CdHg3O4 (R-3m)
functional: r2SCAN+rVV10
mass density: 9.70 g/cc
energy above the convex hull of competing phases: 63 meV atom⁻¹
cohesive energy per atom: 2.48 eV per atom

BaN6Sr2Ti2V (P21/m)
functional: DFT-PBEsol
mass density: 5.21 g/cc
energy above the convex hull of competing phases: 77 meV atom⁻¹
DOS(E_F): 0.17 per eV per atom

AgFe2Pd (P4/mmm)
functional: DFT-r2SCAN
formation energy: -0.07 eV per atom

Ca3La2N4 (C2/m)
functional: DFT-r2SCAN
formation energy: -1.16 eV per atom

P5Pd3Ru (P21/c)
functional: r2SCAN+rVV10
cell volume per atom: 15.7 Å^3/atom

PdPtS2 (R-3)
functional: DFT-HSE06
net magnetic moment μ: 0.00 μB per atom

BaLaGe3 (I-42d)
functional: DFT-r2SCAN
net magnetic moment μ: 0.00 μB per atom

Au2InLaO4 (P-1)
functional: DFT-r2SCAN
net magnetic moment μ: 0.00 μB per atom

magnesium thioaluminate (Fd-3m)
functional: r2SCANh
cell volume per atom: 18.8 Å^3/atom
lab value: MgAl2S4 (Pnma): volume 19.10 Å³/atom (diffraction)

Ge2Sc3 (Cmme)
functional: DFT-r2SCAN
cell volume per atom: 20.0 Å^3/atom

N4ScTaZr (P4122), treated as non-magnetic
functional: DFT-r2SCAN
mass density: 6.95 g/cc
cohesive energy per atom: 6.90 eV per atom

Rb7Mg3Os2Ta2O12F9 (P4/nmm)
functional: DFT-r2SCAN
G-modulus: 86 GPa
Young's modulus of elasticity: 209 GPa